- yttrium sesquiselenide [Fddd]: HSE06 formation enthalpy -2.17 eV/atom
- SSeSi [C2/m], under biaxial strain of -1.5% in the (001) plane: HSE06+D3 mean atomic volume 27.4 Å^3/atom
- aluminium antimonide [P6₃/mmc]: HSE06 (remark: doubtful) DOS within ~0.2 eV of E_F 0.268 states/eV per atom
- Fe₅HfS₆ [P3̄1m]: PBEsol (remark: not the ground state) DOS within ~0.4 eV of E_F 0.858 states/eV per atom, spin polarization near the Fermi level -24.62 %, maximum zone-centre vibrational frequency of the computational cell 399.0 cm-1, maximum atom-resolved spin moment 2.528 μB
- SnGe8C3 [Pmm2]: PET-MAD-S 1.6 (machine-learned potential) mean atomic volume 18.1 Å^3/atom
- Ba₃O₈P₂ [R3̄m]: r2SCAN+D3(BJ)-ATM (remark: without LO-TO splitting) highest Γ-point phonon frequency 1049 cm-1 [experiment: highest zone-centre phonon = 1043 cm⁻¹ (powder, Raman)]
- CuInSSe [I2₁2₁2₁], uniaxial [001] strain of -2.25%: r2SCAN lowest zone-center optical phonon frequency (negative if imaginary) 60.73 cm-1
- NV₄ [Cmmm]: PBEsol (remark: doubtful: it relaxed to a cell whose proportions differ from the given one's by over 8%) formation enthalpy -0.64 eV/atom
- Al₂In₂PSb₃ [P4̄m2]: PBEsol elastic stiffness constant C13 40.80 GPa, elastic stiffness constant C33 78.31 GPa, elastic stiffness constant C44 34.65 GPa, VRH Poisson's ratio 0.282, H_V (empirical estimate) 4.100 GPa, polycrystalline P-wave velocity 4.320 km s⁻¹
- AsGa₂In₃N₄ [R3m], [0001] axis strained by +2.25%, remaining dimensions unchanged: LDA DOS within ~0.2 eV of E_F 0.040 states/eV per atom
- VWP2 [P-3m1]: LDA DOS within ~0.4 eV of E_F 0.449 states/eV per atom
- orthorhombic cesium lead tribromide, uniaxial [100] strain of -1.2%: r2SCAN total energy per atom referenced to zero strain 0.228 meV/atom, σ_uniaxial (tensile > 0) -0.160 GPa